rhombohedral NaLi₂BiCl₆ (sodium lithium bismuth chloride) (R3)
functional: PET-OMat-S (machine-learned potential)
bulk modulus: 18 GPa

tetragonal ordered YTe₀.₅Se₀.₅ (P4mm), at the lattice parameters of In₂TeSe
functional: DFT (PBEsol)
resistivity times mean free path, ρλ (in the basal plane): 14.81 10⁻¹⁶ Ω m²
resistivity times mean free path, ρλ (along c): 22.93 10⁻¹⁶ Ω m²

chalcopyrite AgSe₂Tl (I4̄2d), ε_biax = -2.25% in the (100) plane
functional: DFT (PBEsol)
energy relative to the unstrained cell: 3.244 meV/atom
mean in-plane stress, positive in tension: -0.817 GPa

NiAs-type BaO, -2.4% [11̄00] uniaxial strain
functional: DFT (PBEsol)
energy relative to the unstrained cell: 2.803 meV/atom
uniaxial stress, positive in tension: -1.744 GPa

orthorhombic Ir-Rh-Al compound Ir₂RhAl₃ (Cmmm), ε_biax = +1% in the (001) plane
functional: DFT (PBEsol)
remark: without LO-TO splitting
top optical phonon: 357 cm-1

monoclinic GePt₃Si₂Ti₂Zr (Cm)
functional: HSE06 hybrid DFT
volume: 18 Å³/atom

tetragonal C₂Hf₂NNb (I4mm), at the lattice parameters of Hf₂ZrC₂N
functional: r2SCAN meta-GGA
density of states within about 0.2 eV of the Fermi level: 0.291 states/eV per atom
Drude plasma energy (mean over directions): 5.683 eV
Drude plasma energy (in the basal plane): 6.377 eV
Drude plasma energy (along c): 3.943 eV
resistivity times mean free path, ρλ (mean over directions): 11.29 10⁻¹⁶ Ω m²
resistivity times mean free path, ρλ (in the basal plane): 9.417 10⁻¹⁶ Ω m²

hexagonal Au-Cu compound AuCu₅ (P6̄2m)
functional: r2SCAN meta-GGA
energy of formation: 0.0 eV/atom

orthorhombic Y-Ni-Cu compound Y₂NiCu (Amm2)
functional: DFT (PBEsol)
energy of formation: -0.3 eV/atom

tetragonal MgPt₄AgSb (magnesium platinum silver antimonide) (P4/mmm)
functional: HSE06 hybrid DFT
elastic constant C33: 215.6 GPa
elastic constant C44: 62.23 GPa
Poisson's ratio (Hill average): 0.343
longitudinal speed of sound in a polycrystal: 4.116 km/s
transverse speed of sound in a polycrystal: 2.011 km/s
elastic Debye temperature: 260.8 K

hexagonal Na-Be-Bi compound NaBeBi (P6₃/mmc)
functional: PET-OMat-S+D3(BJ) (machine-learned potential)
shear modulus (Hill average): 28.89 GPa
Young's modulus (Hill average): 68.09 GPa
elastic constant C11: 132.5 GPa
elastic constant C12: 41.77 GPa
elastic constant C13: -9.85 GPa
elastic constant C33: 57.38 GPa

orthorhombic BIn₃P₃Sb (Amm2)
functional: HSE06 hybrid DFT
remark: without LO-TO splitting
top optical phonon: 600 cm-1

BaAu2GaGe (I-4m2)
functional: PET-MAD-S 1.6 (machine-learned potential)
shear modulus (Hill average): 24.85 GPa
Young's modulus (Hill average): 66.16 GPa
elastic constant C11: 113.8 GPa
elastic constant C12: 34.95 GPa
elastic constant C13: 52.11 GPa
elastic constant C33: 83.32 GPa

cubic HgTe (mercury telluride) (F4̄3m)
functional: Hartree-Fock+SOC
volume: 38 Å³/atom
measured: volume = 34.01 Å³/atom (diffraction)

hexagonal Zr₃AuAl₃Si₂ (zirconium gold aluminum silicide) (P6̄2m)
functional: PET-OMat-S (machine-learned potential)
elastic constant C44: 63.33 GPa
Poisson's ratio (Hill average): 0.396
longitudinal speed of sound in a polycrystal: 5.013 km/s
transverse speed of sound in a polycrystal: 2.079 km/s
elastic Debye temperature: 269.6 K

orthorhombic HgPb₂SSe₂ (Imm2)
functional: DFT (PBEsol)
remark: without LO-TO splitting
top optical phonon: 175 cm-1

trigonal FGaK₂O₂ (P3̄m1)
functional: HSE06 hybrid DFT
elastic constant C33: 194.5 GPa
elastic constant C44: 46.36 GPa
Poisson's ratio (Hill average): 0.317
longitudinal speed of sound in a polycrystal: 5.892 km/s
transverse speed of sound in a polycrystal: 3.050 km/s
elastic Debye temperature: 426.5 K

orthorhombic O₄SiTi (Pmc2₁)
functional: MACE-MPA-0+D3(BJ) (machine-learned potential)
shear modulus (Hill average): 38.41 GPa
Young's modulus (Hill average): 76.04 GPa
Poisson's ratio (Hill average): -0.010
longitudinal speed of sound in a polycrystal: 5.017 km/s
transverse speed of sound in a polycrystal: 3.565 km/s
elastic Debye temperature: 491.4 K

monoclinic AlSiTe₃ (C2/m), ε_biax = +0.5% in the (001) plane
functional: GW (G₀W₀@HSE06)
calculated smallest direct gap: 2.040 eV

tetragonal Cs₂MoBr₅ (cesium molybdenum bromide) (P4/mmm)
functional: PBEsol+DMFT
remark: not the ground state
largest lasting moment of a d shell in the paramagnet: 2.839 μB
largest instantaneous moment of a d shell: 3.042 μB

rocksalt MgTe
functional: PET-OMat-S+D3(BJ) (machine-learned potential)
mean lattice thermal conductivity at 300 K: 6.791 W/(m K)
mean lattice thermal conductivity at 300 K with a single isotope of each element: 6.973 W/(m K)

cubic Ba₂GeO₆Zr (Fm3̄m), at the lattice parameters of Ba₂ZrSnO₆
functional: DFT (PBEsol)
calculated smallest direct gap: 2.925 eV

cubic PdSnSb (palladium tin antimonide) (F4̄3m)
functional: DFT (PBEsol)
energy of formation: -0.3 eV/atom

TlAlPAs (R3m)
functional: r2SCAN meta-GGA
remark: without LO-TO splitting
top optical phonon: 414 cm-1